{"compound": "RaSr2Se3", "space_group": "P-3m1, #164", "system": "+2% (11-20) biaxial strain", "method": "M05-2X", "calculated band gap [eV]": 5.1}
{"compound": "Ti2RuSi2", "space_group": "Immm, #71", "system": "+1.6% biaxial (001) strain at constant perpendicular cell length", "method": "DFT (PBEsol)", "calculated band gap [eV]": 0.0}
{"compound": "AgTaWMo", "space_group": "Pmmm", "method": "HSEsol", "calculated band gap [eV]": 0.0}
{"compound": "MgAu2F8", "space_group": "C2/m", "system": "-4.5% biaxial strain in the (001) plane, other dimensions held", "method": "rVV10", "calculated band gap [eV]": 1.6}
{"compound": "BeZnS2", "space_group": "P-4m2", "system": "+3% biaxial strain in the (001) plane, other dimensions held", "method": "PBE0", "calculated band gap [eV]": 4.9}
{"compound": "Cr3FeAl4", "space_group": "P4/mmm, #123", "method": "MS-B86bl", "remark": "not the ground state", "calculated band gap [eV]": 0.0}
{"compound": "magnesium thiogallate", "space_group": "P-42m, #111", "method": "DFT (PBEsol)", "calculated band gap [eV]": 2.1}
{"compound": "HgBeZnTe3", "space_group": "P3m1", "method": "HSE06 hybrid DFT", "calculated band gap [eV]": 1.4}
{"compound": "tetragonal InTe", "space_group": "I4/mcm", "method": "M05-2X", "remark": "doubtful", "calculated band gap [eV]": 2.6, "experiment": "band gap 0.4 eV (tetragonal TlSe-type, 77 K, scanning tunnelling spectroscopy)"}
{"compound": "Co2FeAl", "space_group": "P4/mmm, #123", "method": "HSE06 hybrid DFT", "calculated band gap [eV]": 0.0}
{"compound": "Fe2As2O7", "space_group": "C2/m, #12", "method": "optB86b-vdW", "calculated band gap [eV]": 0.0}
{"compound": "PtGaGe", "space_group": "F-43m", "system": "on the lattice of CoGaGe", "method": "HSE06 hybrid DFT", "calculated band gap [eV]": 0.0}
{"compound": "HgCu2Bi", "space_group": "Pmmn, #59", "method": "N12", "calculated band gap [eV]": 0.0}
{"compound": "Hf2VC2", "space_group": "R-3m, #166", "method": "MS1", "calculated band gap [eV]": 0.0}
{"compound": "Sb3GaS4Te2", "space_group": "Cm, #8", "method": "HSE06+D3(BJ)", "calculated band gap [eV]": 1.1}
{"compound": "LaY2Cd", "space_group": "P4/mmm, #123", "method": "DFT-LDA", "calculated band gap [eV]": 0.0}
{"compound": "9R-barium metasilicate", "system": "+2.4% biaxial (11-20) strain at constant perpendicular cell length", "method": "TASK", "calculated band gap [eV]": 5.0}
{"compound": "SrBe2P2", "space_group": "P-3m1", "method": "DFT-LDA", "calculated band gap [eV]": 0.5}
{"compound": "Sr2AuN", "space_group": "R-3m", "method": "r2SCAN meta-GGA", "calculated band gap [eV]": 0.8}
{"compound": "rubidium aluminate", "space_group": "I-42d, #122", "method": "r2SCAN meta-GGA", "calculated band gap [eV]": 4.7}
{"compound": "LaY3Fe4C4", "space_group": "I4mm", "method": "DFT (PBEsol)", "calculated band gap [eV]": 0.0}
{"compound": "TiTaSi2", "space_group": "Immm, #71", "method": "HSE12+SOC", "calculated band gap [eV]": 0.0}
{"compound": "cadmium diarsenide", "space_group": "I4122, #98", "method": "HSE06 hybrid DFT", "calculated band gap [eV]": 0.9, "experiment": "band gap 1.0 eV (approximate value, crystalline)"}
{"compound": "NaTbO2", "space_group": "I41/amd, #141", "method": "HISS", "calculated band gap [eV]": 5.9}